Cs3Rb2Br2Cl3 (space group I4/mmm, tetragonal); r2SCAN+rVV10; density: 3.39 g/cm³; energy above competing phases: 38 meV/atom; cohesive energy: 3.26 eV/atom
Cs2OsO4Br2 (space group P1, triclinic); r2SCAN+rVV10; volume: 30 Å³ per atom
PrZn3As3 (space group P63/mmc); r2SCAN meta-GGA; energy of formation: -0.7 eV per atom
CH2SCl4 (space group P-1, triclinic); r2SCAN+D4; density: 2.03 g/cm³
cobalt iron fluoride Co3Fe2F15 (space group P1, triclinic); r2SCAN+U; largest atomic moment: 4.04 μB; magnetisation: 0.00 T; lead of parallel spins over the best other order: -183 meV per magnetic atom
Ni(OH)F (space group Pmn2_1, orthorhombic); PBE+U; net moment: 0.0 μB per atom
chromium tantalum oxide CrTa2O6 (space group P4_2/mnm, tetragonal); DFT (PBE); volume: 12 Å³ per atom [measured: volume = 11.64 Å³/atom (diffraction)]
HfTeS (space group Cm, monoclinic); r2SCAN+rVV10; energy of formation: -1.4 eV per atom